DFT results

PBE run on Pd2In3 [P-3m1, #164] (remark: doubtful: it includes the strain energy of another functional's geometry) finished: formation energy from the elements = -0.45 eV/atom [expt.: formation enthalpy = -285 kJ/mol, or -0.591 eV per atom (at 300 K, by direct drop calorimetry)]
PBEsol run on K2Pt [Fm-3m] (remark: without LO-TO splitting) finished: highest phonon wavenumber at q = 0 (without LO–TO splitting) = 119 1/cm
GW (G₀W₀@PBEsol) run on RbLaS2 [R-3m, #166] finished: computed VBM–CBM gap = 3.71 eV [expt.: RbLaS2 (R-3m): band gap = 3.84 eV (doped, band edge in photoluminescence excitation)]
RPBE run on wurtzite ZnO [P63mc], -0.5% biaxial strain in the (0001) plane finished: computed minimum direct energy gap = 1.070 eV [expt.: unstrained ZnO (P63mc): band gap = 3.3 eV (298 K)]